C4H32N2O20P4Zn (P-1): calculated and measured properties

### Volume
| source | value | notes |
|---|---|---|
| experiment | 8.72 Å³/atom | 173 K, diffraction |
| r²SCAN+rVV10 | 8.49 Å³/atom | calculated |